Simulation summary

Crystal  Space group  Method  Remark  Computed band gap [eV]  measured
L12 TaIr3  Pm-3m  r2SCAN meta-GGA  -  0.00  -
B4O5S  P-1  DD-r2SCANH  -  8.04  -
KH2PO4  Fdd2  evGW0  -  9.68  KH2PO4 (I-42d): band gap 7.0 eV (298 K)
LiPbP3O9  P-1  DD-r2SCANH with spin-orbit coupling  -  7.41  -
Ti4Ge2N3  P63/mmc  r2SCAN meta-GGA  -  0.00  -
Sc2RhGa  P4/mmm  r2SCAN meta-GGA  -  0.00  -
Ca3SbN  Pm-3m  HSE06 hybrid DFT  -  1.09  -
RbLiO  P4/nmm  HSE06 hybrid DFT  -  3.30  -
InAl3N4  Pmn21  HSE06 hybrid DFT  -  3.93  -
NaErCl4  P2/c  HSE06 hybrid DFT  4f levels left out  6.25  -
PbZnF6  R-3  HSE06 hybrid DFT  -  3.92  -
Be4GaSbTe4  Imm2  HSE06 hybrid DFT  -  1.80  -
delafossite AgInO2  R-3m  r2SCAN+rVV10  -  0.72  band gap 2.0 eV
zircon-type ScPO4  I41/amd  DD-r2SCANH  -  8.23  optical gap 7.5 eV (powder, exciton peak in VUV luminescence excitation spectrum)
PbTa2O6  C2/c  DD-r2SCANH with spin-orbit coupling  -  4.93  -
NaIO3  Pnma  HSE06 hybrid DFT  -  5.07  -
Tl2S  P-3m1  HSE06+D3  -  0.00  Tl2S (R-3): band gap 1.0 eV (approximate)
LiBeSi3N5  P21  r2SCAN meta-GGA  -  5.51  -
PbO2  P-3m1  r2SCAN+rVV10  -  0.52  PbO2 (β, P42/mnm): optical gap 1.7 eV
YOAt  C2/m  HSE06+D3  -  3.37  -
CsAu4InS4  P-421c  r2SCAN+rVV10  -  2.55  -
TlAl3P2Se2  I-4m2  HSE06 hybrid DFT  -  2.19  -
Ba2PdAu  Pmmn  r2SCAN meta-GGA  -  0.00  -
YCuCl4  I41/a  HSE06 hybrid DFT  -  3.90  -